Simulation summary

Sc4InGa2AlN8 [Cm]
functional: WC
average volume per atom: 10.7 A^3/atom

ordered Mg0.875Zn0.125O [P2/m], arsenic-for-oxygen substitution (site 4 of 4), 1 in 16
functional: PBE+D3(BJ)
remark: doubtful: it includes the strain energy of another functional's geometry
substitution energy: 10.22 eV

CdZn2Mg4O7 [C2/m]
functional: r2SCAN meta-GGA
electron band mass: 0.29 mₑ

NbTiSi4(110) surface [F222], 8.3 Å film
functional: DFT-LDA
theoretical bandgap: 0.00 eV

dhcp silver, lead at a substitutional site (site 2 of 2), 1 in 36
functional: LAK
average DOS within approximately ±0.4 eV of the Fermi level: 0.262 states/eV per atom

ordered Hf0.5Ti0.5O2(100) surface [C2], 4.8 Å film
functional: HSE06 hybrid DFT
theoretical lowest direct bandgap: 5.609 eV

GaAlCoZr6 [P-6]
functional: rSCAN
average DOS within approximately ±0.4 eV of the Fermi level: 0.965 states/eV per atom

wurtzite ZnTe [P63mc], (10-10) surface, 11.1 Å film
functional: PBE+D3(BJ)
electron affinity χ: 3.40 eV
experiment: ZnTe (F-43m): electron affinity 3.5 eV (approximate value)

Ga3P2N [Cmc21]
functional: MACE-MPA-0 (machine-learned potential)
bulk modulus: 67 GPa

Sb2SeSTe [P2/m], mercury-for-antimony substitution (next to 2 S, 1 Se and 3 Te), 6.25% Hg
functional: DFT (PBE)
theoretical widest DOS gap near the Fermi level E_F: 0.534 eV
theoretical energy of the lowest unoccupied state relative to the highest occupied state: 0.000 eV

cubic gallium antimonide
functional: HSE06@PBE
theoretical bandgap: 0.77 eV
experiment: band gap 0.81 eV (zinc blende, 0 K, low-temperature photoluminescence)

GaSe, neutral Ga-on-Se antisite in a sheet, 36-atom cell
functional: HSEsol
remark: doubtful
ionization potential: 5.12 eV